Simulation summary

Compound	Space group	Method	Result	measured
V2NaF5	No. 44	r2SCAN+U	calculated density 3.64 g/cc; formation energy with respect to competing phases 48 meV atom⁻¹	-
HgBr2	No. 12	r2SCAN+rVV10	E_f -0.54 eV/atom	HgBr2 (Cmc21): formation enthalpy = -169 kJ/mol, or -0.585 eV per atom (at 298 K)